{"formula": "Ir2CoNiGe8", "sg": "#139", "xc": "vdW-DF3-opt2", "cell volume per atom [Å^3/atom]": 16.3}
{"formula": "ordered YRh2Al0.5Ga1.5", "sg": "#38", "xc": "vdW-DF3-opt2", "ΔEf [eV atom⁻¹]": -0.83}
{"formula": "NiSn", "sg": "P63/mmc", "xc": "r2SCAN meta-GGA", "remark": "without LO-TO splitting", "highest Γ-point phonon frequency [1/cm]": 257}
{"formula": "MnN", "sg": "#139", "xc": "DFT (PBEsol)", "cell volume per atom [Å^3/atom]": 8.5}
{"formula": "ordered AlP0.4As0.6", "sg": "#119", "case": "under an applied pressure of 6 GPa", "xc": "r2SCAN meta-GGA", "lattice parameter a [angstrom]": 3.877, "lattice parameter c [angstrom]": 27.35, "density [g/cc]": 3.407, "average nearest-neighbour interatomic distance [angstrom]": 2.367, "min. As–1NN distance [angstrom]": 2.394, "distance from As to its farthest first-shell neighbor [angstrom]": 2.395}
{"formula": "Ba2CaH6", "sg": "#164", "xc": "DFT (PBEsol)", "cell volume per atom [Å^3/atom]": 15.4}
{"formula": "Ta2AgAl", "sg": "#139", "xc": "SevenNet-l3i5 (machine-learned potential)", "remark": "without LO-TO splitting", "highest Γ-point phonon frequency [1/cm]": 252}
{"formula": "Pd5Pt3Si4", "sg": "I-42m", "xc": "HSE06 hybrid DFT", "longitudinal sound velocity vl (polycrystalline) [km/s]": 4.994, "transverse elastic wave velocity in the polycrystal [km/s]": 2.392, "elastic-constant Debye temperature TD [K]": 322.9}
{"formula": "CV2", "sg": "P-3m1", "case": "+3% uniaxial strain along [0001], other dimensions held", "xc": "GFN1-xTB (tight binding)", "strain energy Es [meV atom⁻¹]": 8.145, "uniaxial stress σ (positive in tension) [GPa]": 6.114}
{"formula": "Cd4ZnS4Te", "sg": "Imm2", "xc": "r2SCAN meta-GGA", "lattice parameter a [angstrom]": 4.183, "length of lattice vector b [angstrom]": 4.184, "lattice parameter c [angstrom]": 29.53, "density [g/cc]": 4.953, "average nearest-neighbour interatomic distance [angstrom]": 2.527}
{"formula": "Ge9C", "sg": "#160", "case": "ε = +1.6% along [0001], all other strain components zero", "xc": "r2SCAN meta-GGA", "lowest zone-center optical phonon frequency (negative if imaginary) [1/cm]": 51.30}
{"formula": "Pd2CuIn", "sg": "#123", "xc": "HSEsol", "DOS within ~0.2 eV of EF [states/eV per atom]": 0.217, "average vF [10⁵ m/s]": 7.569}
{"formula": "ordered MgGeP0.5Sb1.5", "sg": "#5", "xc": "optB86b-vdW", "cell volume per atom [Å^3/atom]": 29.0}
{"formula": "Mg2PbSiP4", "sg": "#82", "xc": "r2SCAN meta-GGA", "density [g/cc]": 3.592, "average nearest-neighbour interatomic distance [angstrom]": 2.373, "lattice parameter a [angstrom]": 5.826, "lattice parameter c [angstrom]": 11.11, "⟨d⟩ from the P site to its 4 NNs [angstrom]": 2.491}
{"formula": "Ti4InGeN2", "sg": "#187", "xc": "HISS", "DOS within ~0.2 eV of EF [states/eV per atom]": 0.378}
{"formula": "CaTe", "sg": "#216", "xc": "DFT (PBEsol)", "cell volume per atom [Å^3/atom]": 43.1, "experiment": "CaTe (Fm-3m): volume = 31.93 Å³/atom (diffraction)"}
{"formula": "ScSbSe", "sg": "#139", "xc": "DFT-LDA", "cell volume per atom [Å^3/atom]": 21.9}
{"formula": "NbRh2Al3", "sg": "#123", "case": "biaxial ε∥ = +2%, (001) plane", "xc": "DFT-LDA", "remark": "without LO-TO splitting", "highest Γ-point phonon frequency [1/cm]": 392}
{"formula": "Ag3AsS2Te2", "sg": "#5", "xc": "HISS", "calculated band-gap energy [eV]": 1.38}
{"formula": "Ga6AsSb5", "sg": "#156", "xc": "PET-OMAD-S (machine-learned potential)", "lowest zone-center optical phonon frequency (negative if imaginary) [1/cm]": 28.20, "average κL at 300 K [W m-1 K-1]": 15.99, "lattice contribution to the thermal conductivity normal to the c axis at 300 K [W m-1 K-1]": 16.84, "κL along the c axis at 300 K [W m-1 K-1]": 14.28, "lattice thermal conductivity (κxx + κyy + κzz)/3 at 300 K with one isotope per element [W m-1 K-1]": 16.26}
{"formula": "ordered Hf3Te1.5Se0.5", "sg": "#38", "xc": "DFT-LDA", "remark": "doubtful: it includes the strain energy of another functional's geometry", "ΔEf [eV atom⁻¹]": -0.72}
{"formula": "IrGaO4", "sg": "#109", "xc": "SevenNet-l3i5 (machine-learned potential)", "K0 [GPa]": 213}
{"formula": "BaV2O6", "sg": "#55", "xc": "HISS", "lowest zone-center optical phonon frequency (negative if imaginary) [1/cm]": 60.39}
{"formula": "Sr2RuGa", "sg": "R3m", "case": "+1.5% biaxial strain in the (0001) plane, other dimensions held", "xc": "MS-PBEl", "DOS within ~0.2 eV of EF [states/eV per atom]": 0.821, "average vF [10⁵ m/s]": 3.706, "strain energy Es [meV atom⁻¹]": 4.318, "mean in-plane stress σ∥ (positive = tensile) [GPa]": 1.441}